| crystal | symmetry | case | theory | remark | result | expt. |
|---|---|---|---|---|---|---|
| orthorhombic NbW | Cmme | - | WC | doubtful: it includes the strain energy of another functional's geometry | formation energy from the elements 0.0 eV/atom | - |
| orthorhombic NiPdSi2 | Pmn2_1 | - | PW91 | - | average DOS within approximately ±0.2 eV of the Fermi level 0.307 states/eV per atom | - |
| tetragonal S2SnZn | P4/mmm | - | GGA-PBEsol | - | average DOS within approximately ±0.2 eV of the Fermi level 0.224 states/eV per atom | - |
| trigonal CdS5SeZn5 | P3m1 | +2% biaxial strain in the (11-20) plane, other dimensions held | GGA-PBE | - | E_strain 7.352 meV per atom; average of the two in-plane principal stresses (tension taken as positive) 2.780 GPa | - |
| SmFe2BSi | Cmcm | - | GGA-PBE | - | lattice parameter along the a axis 3.917 Å; unit-cell parameter b 10.48 Å; c lattice constant 6.917 Å | - |
| W | Im-3m | - | GGA-PBEsol | - | VRH Poisson's ratio 0.296; isotropic aggregate VP 5.217 km/s; polycrystalline shear wave velocity 2.808 km/s; Debye temperature (elastic) 372.4 K | Poisson's ratio 0.284 (bcc, 293 K), longitudinal speed of sound 5.17 km/s, transverse speed of sound 2.89 km/s (polycrystal, 295 K), Debye temperature 388 K (calorimetric) |
| orthorhombic AlAs4Ga3 | Amm2 | at 8 GPa | PET-OMat-S (machine-learned potential) | - | frequency of the lowest Γ-point optical mode (negative values denote imaginary frequencies) 39.28 1/cm | - |
| IrNiGeSi | Pm | - | GGA-PBEsol | - | average first-shell bond length around the Ir site 2.560 Å | - |
| h-BN | - | -0.75% uniaxial strain along [0001] | LDA | - | electron effective mass m* 0.50 m_e | - |
| hexagonal GeSb2Te4 | - | - | rVV10 | - | formation energy from the elements -0.1 eV/atom | formation enthalpy -79.14 kJ/mol, or -0.1172 eV/atom (layered tetradymite-like, 298 K, silver-saturated, extrapolated from 455-505 K, EMF of galvanic cells) |
| cubic BeGaPt2 | Fm-3m | - | GGA-PBEsol | - | average DOS within approximately ±0.2 eV of the Fermi level 0.463 states/eV per atom; mean carrier speed at the Fermi energy 7.130 10⁵ m/s | - |
| monoclinic Mo4S3Se4Te | Cm | +3% uniaxial strain along [100] | PET-OMAD-S+D3(BJ) (machine-learned potential) | - | V/N 19 Å³/atom | - |
| 4H-CSi | P6_3mc | - | GGA-PBEsol | - | calculated Eg (direct) 3.239 eV | CSi (3C, F-43m): smallest direct gap 5.8 eV (X5v-X1c critical point transition, assigned with band calculation, reflectivity) |
| ZrTiSi2 | Pmmm | - | GGA-PBEsol | - | V/N 16 Å³/atom | - |
| Bi7As3 | Cm | -3% biaxial strain in the (010) plane | GGA-PBE | - | V/N 31 Å³/atom | - |
| Ag | Fm-3m | - | PBE+D3(BJ) | doubtful: it includes the strain energy of another functional's geometry | energy with respect to the hexagonal close-packed structure -3.18 meV per atom | - |
| Pb2ZrTiO6 | Pmm2 | +1.12% shear strain between [100] and [001] | MACE-MPA-0 (machine-learned potential) | - | E_strain 0.092 meV per atom; shearing stress 0.185 GPa | - |
| GaAlAsSb | Pmm2 | - | revPBE | doubtful: it includes the strain energy of another functional's geometry | formation energy from the elements -0.3 eV/atom | - |
| triclinic GeN4OSeSi3 | P1 | +1.5% biaxial strain in the (100) plane | PBE0@PBE | - | calculated Eg (direct) 5.702 eV | - |
| β-Ge3N4 | - | +2% biaxial strain in the (0001) plane | GGA-PBE | - | V/N 13 Å³/atom | - |
| half-Heusler BiPtY | - | - | GGA-PBEsol | - | V/N 24 Å³/atom | - |
| diamond (C) | - | -0.5% biaxial strain in the (001) plane | HSE06 | - | calculated Eg (direct) 6.938 eV | unstrained C (diamond, Fd-3m): smallest direct gap 7.02 eV (single crystal, 295 K, reflectance) |
| tetragonal As2In5P3 | I-4m2 | - | SevenNet-0 (machine-learned potential) | - | frequency of the lowest Γ-point optical mode (negative values denote imaginary frequencies) 42.03 1/cm | - |
| trigonal CN4TaV4 | P3m1 | - | MACE-MPA-0 (machine-learned potential) | - | second-order elastic constant C44 68.26 GPa; VRH Poisson's ratio 0.332; isotropic aggregate VP 7.285 km/s; polycrystalline shear wave velocity 3.654 km/s; Debye temperature (elastic) 578.6 K | - |
| cubic HfO6SnSr2 | Fm-3m | - | GGA-PBEsol | - | calculated energy gap 4.0 eV | - |
| rhombohedral InO3Sc | R32 | +1% uniaxial strain along [1-100] | HSE06 | - | calculated Eg (direct) 4.724 eV | - |
| rhombohedral Ge3N8Si3 | R3 | - | GGA-PBE | - | calculated Eg (direct) 3.139 eV | - |
| monoclinic AlAs2In2P | Cm | +0.8% uniaxial strain along [010] | LDA | - | V/N 25 Å³/atom | - |
| tetragonal Al2GaInN4 | P-42m | at 5 GPa | MACE-MPA-0+D3(BJ) (machine-learned potential) | without LO-TO splitting | highest optical phonon frequency at Γ 706 1/cm | - |
| Ga4SSeTe2 | - | isolated sheet | GGA-PBEsol | doubtful | CBM depth below vacuum 3.9 eV | - |
| trigonal Co3Cu2 | P-3m1 | +1.2% uniaxial strain along [0001] | GGA-PBEsol | - | average DOS within approximately ±0.2 eV of the Fermi level 0.702 states/eV per atom; spin polarization near EF -51.18 %; largest atomic spin magnetic moment 1.567 μ_B; E_strain 1.385 meV per atom; uniaxial stress (+ tensile, − compressive) 3.642 GPa | - |
| scheelite LuNbO4 | - | at 5 GPa | PET-OMat-S (machine-learned potential) | - | V/N 12 Å³/atom | - |